DFT results

ScBr2I (C2/m) by HSE06+D3 -> mean atomic volume 35 Å³/atom
MoSi2-type Au2Al (I4/mmm, tetragonal) by r²SCAN+D3(BJ)-ATM -> mean atomic volume 16 Å³/atom
LaGe2TaO8 (I-4, tetragonal) by r2SCAN -> mean atomic volume 11 Å³/atom
TiPdAu (I4mm), -1.5% biaxial strain in the (110) plane by MS0 -> mean atomic volume 15 Å³/atom
gallium(III) oxide (Ga2O3) (R3m, rhombohedral), ε_biax = -1% in the (0001) plane by PBEsol -> mean atomic volume 10 Å³/atom; vs experimental value: unstrained Ga2O3 (C2/m): volume = 10.44 Å³/atom (273 K, diffraction)
LiNbO3-type zinc metastannate (R3c, rhombohedral), ε_[0001] = +0.75%, uniaxial by PBEsol -> mean atomic volume 11 Å³/atom
Nb4InGa (C2/m, monoclinic) by r2SCAN -> mean atomic volume 18 Å³/atom
TiNiCo4 (F-43m, cubic) by r2SCAN (remark: doubtful) -> mean atomic volume 12 Å³/atom
KNa2Au3SbP (R3m, rhombohedral) by BEEF-vdW -> mean atomic volume 26 Å³/atom
ScInAl2N4 (P-4m2), +1.6% biaxial strain in the (001) plane by vdW-DF-cx -> mean atomic volume 13 Å³/atom
beta′-molybdenum(VI) oxide by HISS (remark: doubtful) -> mean atomic volume 14 Å³/atom; vs experimental value: volume = 13.18 Å³/atom (diffraction)
Pb2HgSeTe2 (P1, triclinic) by PBEsol -> mean atomic volume 31 Å³/atom
KNaTl2I4 (P2/m, monoclinic), ε_[100] = +1.5%, uniaxial by r2SCAN -> mean atomic volume 42 Å³/atom
NaK2Cl3 (I4/mmm, tetragonal) by r2SCAN -> mean atomic volume 28 Å³/atom
PtCd5 (P-62m, hexagonal) by PET-OMat-S (machine-learned potential) -> mean atomic volume 20 Å³/atom
Y2ZrC3 (C2/m, monoclinic) by PBEsol -> mean atomic volume 15 Å³/atom